First-principles data

At the optB88-vdW level, NbSn [P213] shows an electronic DOS in a window of about ±0.2 eV centered on the Fermi energy of 0.570 states/eV per atom.

At the hybrid DFT (HSE06) level, Pt4AgTiCu4 [Pmmm, orthorhombic] ((100) plane strained biaxially by -4.5%, remaining dimensions unchanged) shows an electronic DOS in a window of about ±0.2 eV centered on the Fermi energy of 0.283 states/eV per atom, a strain energy Es of 81.89 meV per atom and a half-trace of the in-plane stress tensor (compression negative) of -23.30 GPa.

At the r2SCAN+SOC level, Cu6InSn [P-6m2, hexagonal] shows an electronic DOS in a window of about ±0.2 eV centered on the Fermi energy of 0.290 states/eV per atom.

At the MS1 level, CaMgSi2Al [I-4m2, tetragonal] shows an electronic DOS in a window of about ±0.2 eV centered on the Fermi energy of 0.363 states/eV per atom.

At the DFT (PBEsol) level, Ta2In [I4/mmm, tetragonal] (same cell size and shape as V2In) shows an electronic DOS in a window of about ±0.2 eV centered on the Fermi energy of 0.629 states/eV per atom and an avg. Fermi velocity vF of 4.184 10⁵ m/s.

At the WC level, Mn2CoGa [F-43m] (remark: doubtful: the run may have ended in a false, metastable or unconverged electronic or spin state) shows an electronic DOS in a window of about ±0.2 eV centered on the Fermi energy of 1.122 states/eV per atom, an avg. Fermi velocity vF of 2.174 10⁵ m/s, a spin polarization ratio near the Fermi energy of -42.90 % and a maximum site-projected spin moment of 3.107 μ_B.

At the vdW-DF-cx level, CaSi3Ge [Fmm2, orthorhombic] shows an electronic DOS in a window of about ±0.2 eV centered on the Fermi energy of 0.342 states/eV per atom.

According to r2SCAN+SOC, ScPtZn2 [Fm-3m, cubic] has an electronic DOS in a window of about ±0.2 eV centered on the Fermi energy of 0.326 states/eV per atom and an avg. Fermi velocity vF of 6.632 10⁵ m/s.

At the HISS level, SrMgGa4 [P-6m2, hexagonal] shows an electronic DOS in a window of about ±0.2 eV centered on the Fermi energy of 0.198 states/eV per atom.

According to r2SCAN+SOC, W2IrPt [I4/mmm, tetragonal] has an electronic DOS in a window of about ±0.2 eV centered on the Fermi energy of 0.545 states/eV per atom, an avg. Fermi velocity vF of 5.130 10⁵ m/s and a total-energy difference E − E_Pmm2 of 43.69 meV per atom.

At the optB88-vdW level, Au2Cu3 [I4/mmm, tetragonal] shows an electronic DOS in a window of about ±0.2 eV centered on the Fermi energy of 0.291 states/eV per atom.

According to WC, Lu3TlC [Pm-3m] (on the lattice of La3TlC) has an electronic DOS in a window of about ±0.2 eV centered on the Fermi energy of 0.163 states/eV per atom.

According to vdW-DF-C09, La2CaAl [P4mm, tetragonal] (remark: doubtful) has an electronic DOS in a window of about ±0.2 eV centered on the Fermi energy of 1.055 states/eV per atom.

According to SCAN, Zr2TaSiC4 [P3m1, trigonal] ((11-20)-plane biaxial strain: -1.5%) has an electronic DOS in a window of about ±0.2 eV centered on the Fermi energy of 0.382 states/eV per atom.

According to hybrid DFT (HSE06), Hf2Zr3Rh [R-3m] (on the lattice of Hf2Ti3Rh) has an electronic DOS in a window of about ±0.2 eV centered on the Fermi energy of 0.747 states/eV per atom.

According to optB88-vdW, VIr2Rh [P4/mmm, tetragonal] ((110)-plane biaxial strain: +2%) has an electronic DOS in a window of about ±0.2 eV centered on the Fermi energy of 0.610 states/eV per atom, an avg. Fermi velocity vF of 4.605 10⁵ m/s, a strain energy Es of 21.76 meV per atom and a half-trace of the in-plane stress tensor (compression negative) of 11.91 GPa.

According to DFT (r2SCAN), TiTa2C3 [Immm, orthorhombic] has an electronic DOS in a window of about ±0.2 eV centered on the Fermi energy of 0.290 states/eV per atom.

At the DFT (PBEsol) level, ScNbCo4 [F-43m] (+1% biaxial strain in the (110) plane) shows an electronic DOS in a window of about ±0.2 eV centered on the Fermi energy of 1.299 states/eV per atom, a strain energy Es of 3.105 meV per atom and a half-trace of the in-plane stress tensor (compression negative) of 3.843 GPa.

At the LDA (VWN) level, KNaCd2Bi2 [P4mm, tetragonal] (same cell size and shape as KNaMg2Bi2) shows an electronic DOS in a window of about ±0.2 eV centered on the Fermi energy of 0.122 states/eV per atom.

At the AM05 level, Hf2GeN [P6_3/mmc, hexagonal] shows an electronic DOS in a window of about ±0.2 eV centered on the Fermi energy of 0.344 states/eV per atom.

At the hybrid DFT (HSE06) level, AuPd4 [I4/mmm, tetragonal] shows an electronic DOS in a window of about ±0.2 eV centered on the Fermi energy of 0.819 states/eV per atom.

At the r2SCAN+SOC level, L12 Fe3Pt [Pm-3m, cubic] ((111)-plane biaxial strain: -3%) shows an electronic DOS in a window of about ±0.2 eV centered on the Fermi energy of 0.769 states/eV per atom, a maximum site-projected spin moment of 3.000 μ_B and a highest atom-resolved orbital moment mL in absolute value of 0.085 μ_B. Measurements on unstrained Fe3Pt (Pm-3m) find an ordered moment of 2.7 μB (for Fe).

According to DFT (PBEsol), VMoIrAu [Pmmm, orthorhombic] has an electronic DOS in a window of about ±0.2 eV centered on the Fermi energy of 0.722 states/eV per atom, an avg. Fermi velocity vF of 3.797 10⁵ m/s, a G_VRH of 145.8 GPa, an aggregate Young's modulus Y (VRH) of 371.7 GPa, a Drude plasma energy ħω_p averaged over directions of 5.311 eV and a direction-averaged ρλ of 9.314 10⁻¹⁶ Ω m².

At the WC level, HfAuCu4 [F-43m] (at 2 GPa) shows an electronic DOS in a window of about ±0.2 eV centered on the Fermi energy of 0.524 states/eV per atom.

According to r2SCAN+D3(BJ), HfTeSe [C2/m, monoclinic] ((100)-plane biaxial strain: -0.75%) has an electronic DOS in a window of about ±0.2 eV centered on the Fermi energy of 0.067 states/eV per atom, a strain energy Es of 1.219 meV per atom and a half-trace of the in-plane stress tensor (compression negative) of -0.871 GPa.

According to optB88-vdW, YZr2B6 [P6/mmm, hexagonal] has an electronic DOS in a window of about ±0.2 eV centered on the Fermi energy of 0.176 states/eV per atom.

At the DFT (PBEsol) level, Hf3NbC2Si2 [P3m1] shows an electronic DOS in a window of about ±0.2 eV centered on the Fermi energy of 0.448 states/eV per atom.

According to mBEEF, Sr2RuAgN [P4/mmm] has an electronic DOS in a window of about ±0.2 eV centered on the Fermi energy of 0.377 states/eV per atom.

According to DFT (r2SCAN), CaGaN [P4/nmm] has an electronic DOS in a window of about ±0.2 eV centered on the Fermi energy of 0.139 states/eV per atom, a G_VRH of 50.59 GPa, an aggregate Young's modulus Y (VRH) of 126.4 GPa, an elastic constant C11 of 135.7 GPa, an elastic constant C12 of 54.87 GPa and an elastic constant C13 of 40.72 GPa.

At the DFT (r2SCAN) level, Mo2Ru2CN [Imm2, orthorhombic] shows an electronic DOS in a window of about ±0.2 eV centered on the Fermi energy of 0.647 states/eV per atom, a Drude plasma energy ħω_p averaged over directions of 3.675 eV and a direction-averaged ρλ of 11.88 10⁻¹⁶ Ω m².

At the AM05 level, SrAg5Cd [I-4m2, tetragonal] (same cell size and shape as SrAg5In) shows an electronic DOS in a window of about ±0.2 eV centered on the Fermi energy of 0.411 states/eV per atom.

According to hybrid DFT (HSE06), YZn3Al2 [P6/mmm, hexagonal] has an electronic DOS in a window of about ±0.2 eV centered on the Fermi energy of 0.447 states/eV per atom, a G_VRH of 36.26 GPa, an aggregate Young's modulus Y (VRH) of 92.81 GPa, an elastic constant C11 of 112.6 GPa, an elastic constant C12 of 39.45 GPa and an elastic constant C13 of 44.37 GPa.